DFT results

GGA-PBEsol gives Ba2SrPbTe4 (P2/m) a lowest ω_opt(Γ) (< 0 if imaginary) of 35.90 1/cm.
HSE gives In2AlP2As (Cm) an electron effective mass of 0.11 m0.
MACE-MPA-0 (machine-learned potential) gives Nb2IrGe2 (P4/mbm) a single-crystal elastic constant C44 of 96.87 GPa, a Poisson's ratio νH in the Hill approximation of 0.335, a longitudinal sound speed in the polycrystalline material of 5.037 km/s, a S-wave velocity of the polycrystalline material of 2.511 km/s and a ΘD (elastic) of 332.1 K.
DFT-LDA gives Cu2SiSeS2 (Cc) an electron effective mass of 0.19 m0.
GGA-PBEsol gives Pb2CrWO6 (Fm-3m) (-1.6% uniaxial strain along [110]) a net magnetic moment μ of 0.2 μ_B/atom.
HSE predicts that SnGe2SiSe8 (P-4) (-0.5% biaxial strain in the (100) plane) has an average volume per atom of 29 Å3/atom.
EAM (force field) predicts that L10 NiPd (P4/mmm) has a shear modulus (VRH average) of 49.44 GPa, a Young's modulus (Voigt–Reuss–Hill average) of 134.1 GPa, a single-crystal elastic constant C11 of 227.2 GPa, a single-crystal elastic constant C12 of 94.83 GPa, a single-crystal elastic constant C13 of 140.9 GPa and a single-crystal elastic constant C33 of 188.5 GPa.
GGA-PBEsol gives CaNi2GeSi (P4/nmm) (on the lattice of CaPt2GeSi) an electronic density of states near the Fermi level (within about 0.2 eV) of 0.611 states/eV per atom, a shear modulus (VRH average) of 31.50 GPa, a Young's modulus (Voigt–Reuss–Hill average) of 78.06 GPa, a single-crystal elastic constant C11 of 108.0 GPa, a single-crystal elastic constant C13 of 32.24 GPa and a single-crystal elastic constant C33 of 80.57 GPa.
r²SCAN-L predicts that Ca2Mg3Cu2 (C2/m) has an electronic density of states near the Fermi level (within about 0.2 eV) of 0.490 states/eV per atom.
GGA-PBEsol predicts that MgCd2ZnTe4 (P-42m) (remark: doubtful) has a total (electronic + ionic) dielectric constant of 11.
HSE predicts that LiGaSnSe4 (Aem2) has a formation energy per atom of -0.7 eV atom⁻¹.
rSCAN gives BeMg3S2Se2 (R3m) (-2.25% biaxial strain in the (10-10) plane) a reciprocal of the direction-averaged inverse hole effective mass of 0.667 m0.
r²SCAN gives Ti2Ta2Nb2C3 (C2/m) (+0.75% uniaxial strain along [100]) a lattice parameter along the a axis of 11.02 angstrom, a b lattice parameter of 3.122 angstrom, a lattice parameter c of 7.457 angstrom, a density ρ of 9.134 g/cc, a mean nearest-neighbor separation of 2.151 angstrom and a smallest first-neighbour distance of carbon of 2.142 angstrom.
MS2 gives VSi (P213) an electronic density of states near the Fermi level (within about 0.2 eV) of 0.450 states/eV per atom.
PET-OMAD-S (machine-learned potential) predicts that SC16 GaAs has an average volume per atom of 21 Å3/atom. Experiment gives GaAs (F-43m) a volume of 22.59 Å³/atom (diffraction).
r²SCAN gives Pd3Ni3Ge2Si2 (Cm) a formation energy per atom of -0.3 eV atom⁻¹.